First-principles data

Al$_{3}$InRh$_{4}$ (P4/mmm) by r²SCAN → volume per atom 14.1 Å³ per atom
Pb$_{4}$Se$_{3}$Te (Cmmm) by MACE-MPA-0 (machine-learned potential) → volume per atom 31.6 Å³ per atom
V$_{2}$ZrHfO$_{8}$ (P422) by r²SCAN → volume per atom 10.3 Å³ per atom
Sn8Ge7Si (P3m1), +1.5% biaxial strain in the (11-20) plane by PBEsol → volume per atom 28.9 Å³ per atom
Ga$_{2}$IBr (C2/m), -1.6% biaxial strain parallel to (001) by r2SCAN+D3(BJ) → volume per atom 33.8 Å³ per atom
HgPdCs$_{2}$Br$_{6}$ (I4/mmm), uniaxial strain ∥ [100]: -3% by r²SCAN → volume per atom 34.5 Å³ per atom
AuAgSrSiTe$_{3}$Se (P1) by r²SCAN → volume per atom 30.4 Å³ per atom
RuTiBa$_{2}$O$_{6}$ (I4/mmm) by PET-OMat-S (machine-learned potential) → volume per atom 13.2 Å³ per atom
InGa6Sb5As2 (R3m), -1.5% biaxial strain in the (0001) plane by PBEsol → volume per atom 27.1 Å³ per atom
CaSrNI (P6$_{3}$mc) by PBEsol → volume per atom 24.1 Å³ per atom
NiZrSi (Pnma) by MACE-MPA-0 (machine-learned potential) → volume per atom 15.1 Å³ per atom
LiNi$_{2}$AgSc$_{4}$ (R$\bar{3}$m) by HISS → volume per atom 17.6 Å³ per atom
C$_{20}$H$_{16}$Br$_{2}$ (P$\bar{1}$) by HSE06+D3 → volume per atom 10.7 Å³ per atom [experimental value: volume 10.60 Å³/atom (133 K, diffraction)]
Cd2Sn2AsSb3 (C2), -0.75% biaxial strain in the (100) plane by SG4 → volume per atom 32.3 Å³ per atom
HfTiSi4C6 (Cm) by r²SCAN → volume per atom 11.6 Å³ per atom
PdSrP$_{2}$O$_{6}$ (R3) by r²SCAN → volume per atom 16.0 Å³ per atom